DFT results

formula & symmetry & case & functional & remark & result & experiment \\
\hline
Sb4STe5 & - & neutral Sb-on-Te antisite (site 2 of 3) in a sheet, 40-atom cell & PBEsol & - & height between the outermost atoms 7.385 Å; mean outward shift of the defect site's first shell of neighbours -0.081 Å; largest shift of a host atom 0.096 Å & - \\
tetragonal Ga$_2$GeS & I$\bar{4}$2d, No. 122 & - & MACE-MPA-0+D3(BJ) (machine-learned potential) & without LO-TO splitting & highest zone-center phonon 262 cm⁻¹ & - \\
CaMgGe & Pnma & (001) surface, 8.3 Å film & r2SCAN+rVV10 & - & surface energy 0.99 J/m² & - \\
monoclinic Sr$_2$InSbO$_6$ & P2$_1$/c, No. 14 & S substitutional on O (site 3 of 3), 1 in 24 & DD-r2SCANH & - & calculated widest gap near the Fermi level 4.104 eV; calculated gap between filled and empty levels 4.104 eV & undoped Sr2InSbO6 (P21/c): band gap = 4.2 eV (powder, diffuse reflectance) \\